Computed values

According to GGA-PBE, GaAlSb₂ (Pmn2₁, #31) has an incompressibility of 47 GPa.
According to PET-OMAD-S+D3(BJ) (machine-learned potential), GeSi₃O₈ (P3, #143) (at 1.5 GPa) has a V/N of 15.2 Å³/atom.
According to PBEsol+U, TaNbO₅ (Pmn2₁, #31) has a hole effective mass (harmonic mean over directions) of 2.163 mₑ.
At the DFT-LDA level, In₂YAlN₄ (P1, #1) (remark: doubtful) shows a hole effective mass (harmonic mean over directions) of 1.592 mₑ.
Measurements on IrO2 (P42/mnm) find a volume of 10.68 Å³/atom (diffraction). According to MACE-MPA-0 (machine-learned potential), IrO2 (P42/mnm) has a V/N of 11.1 Å³/atom.
At the GGA-PBE level, Al3P2As (Imm2) shows a lowest Γ-point phonon frequency excluding acoustic modes (imaginary reported as negative) of 111.0 cm-1.
At the MACE-MPA-0 (machine-learned potential) level, Sc₂InGaO₆ (R3̄, #148) (R-3 order with 100% unlike pairs) shows a polycrystalline transverse sound velocity of 3.640 km/s and a Debye temperature from elastic wave velocities of 532.8 K.
According to GGA-PBEsol, a two-dimensional crystal of W₂SSe₃ (-0.8% uniaxial strain in its plane, at right angles to a shortest lattice vector) has a theoretical bandgap energy of 1.70 eV.
According to PET-OMat-S (machine-learned potential), BiScAl2O6 (R3) has an incompressibility of 159 GPa.
At the WC level, InBSb₂ (R3m, #160) shows a near-Fermi-level density of states (DOS, window half-width ≈ 0.2 eV) of 0.215 states/eV per atom and an average band velocity magnitude at EF of 4.587 10⁵ m/s.
According to SevenNet-l3i5 (machine-learned potential), YAlN2 (I41/amd) has a V/N of 12.0 Å³/atom.
At the GGA-PBEsol level, Al₂NAs (Pm, #6) shows a V/N of 15.8 Å³/atom.